DFT results

With r2SCAN+U, we obtain for KCuPO4·H2O in P21/c an atomic volume of 11.9 Å^3/atom. As measured, it has a volume of 11.99 Å³/atom (diffraction).
With r2SCAN+rVV10, we obtain for C6H16N6O6 in P21/c an atomic volume of 8.2 Å^3/atom. Measurements on it find a volume of 8.92 Å³/atom (diffraction).
With DFT-r2SCAN, we obtain for RbIF6 in R-3 an atomic volume of 16.9 Å^3/atom.
Calculations on Rb3Ho3ThTe8 in R-3m with r2SCAN+rVV10 yield an atomic volume of 38.8 Å^3/atom.
Calculations on fluorite-type CuAl2 with DFT-r2SCAN yield an atomic volume of 15.7 Å^3/atom. Experimentally, CuAl2 (I4/mcm) has a volume of 14.96 Å³/atom (diffraction).
Calculations on Cu3OF5 in P-1 with DFT-r2SCAN yield an atomic volume of 11.1 Å^3/atom.
With r2SCAN+U, we obtain for KPuSnCl6 (potassium plutonium tin chloride) in P42nm an atomic volume of 33.2 Å^3/atom.
With r2SCAN+U, we obtain for Rb2Cu3NiF12 (rubidium copper nickel fluoride) in C2 an atomic volume of 14.4 Å^3/atom.
With r2SCAN+rVV10, we obtain for Rb2SrSn2Te4 (rubidium strontium tin telluride) in C2/m an atomic volume of 37.8 Å^3/atom.
Calculations on C12H6Cl4 in C2/c with r2SCAN+rVV10 yield an atomic volume of 12.6 Å^3/atom. In the lab, C12H6Cl4 (C2/c) shows a volume of 13.50 Å³/atom (296 K, diffraction).
Calculations on Ba8Au2Si (barium gold silicide) in Cm with DFT-r2SCAN yield an atomic volume of 47.3 Å^3/atom.
With DFT-r2SCAN, we obtain for intermetallic InGa2Sn in Pmmn an atomic volume of 22.9 Å^3/atom.